DFT results

Calculations on haydeeite (Cu₃MgO₆H₆Cl₂) with vdW-DF2 yield a computed minimum direct band gap of 0.74 eV.

Calculations on GaHfNi₂ (space group Fm3̄m) with revTPSS yield a ΔH_f of -0.59 eV/atom.

When YbTe (Fm-3m) is measured, the zone-centre TO phonon is 98 cm⁻¹ (IR). Calculations on YbTe (space group Fm-3m) with revPBE (remark: without LO-TO splitting) yield a highest Γ-point phonon frequency of 103 cm⁻¹.

With RPBE, we obtain for TbRbSe₂ (space group R3̄m) a ΔH_f of -1.69 eV/atom.

With r2SCAN+D4, we obtain for CoP (space group Pnma) a spin contribution to the Co magnetic moment of 0.31 μB.

Experiment gives FeCo2Si (Fm-3m) a saturation moment per atom of 1.5 μB (L2_1, 5 K, bulk, prepared at 1000 C). With revTPSS, we obtain for FeCo₂Si (space group Fm3̄m) a net magnetization of 1.40 μB/atom.

Experimentally, AlSmO3 (Pnma) has a volume of 10.46 Å³/atom (diffraction). With optB86b-vdW, we obtain for AlSmO₃ perovskite an average volume per atom of 10.5 Å³ per atom.

When LaH2 (Fm-3m) is measured, the volume is 15.00 Å³/atom (diffraction). Calculations on cubic LaH₂ with PBE+D3 yield an average volume per atom of 14.6 Å³ per atom.

In the lab, RhGe (Pnma) shows a formation enthalpy of -0.5897 eV/atom (direct synthesis calorimetry). With DFT-HSE06, we obtain for B31 RhGe a ΔH_f of -0.70 eV/atom.

Measurements on InAs (F-43m) find a highest zone-centre phonon of 217.4 cm⁻¹ (zincblende, 300 K, polarized micro-Raman). With SCAN, we obtain for zinc-blende InAs (space group F-43m) (remark: without LO-TO splitting) a highest Γ-point phonon frequency of 210 cm⁻¹.

With PBE0, we obtain for CuMnO2 (space group C2/m) (on the r2SCAN+U structure) a computed band-gap energy of 2.65 eV.

Experimentally, ZnWO4 (P2/c) has a static permittivity of 16.6. With DFT-PBE, we obtain for ZnWO4 (space group P2/c) a static dielectric constant ε_0 of 20.8.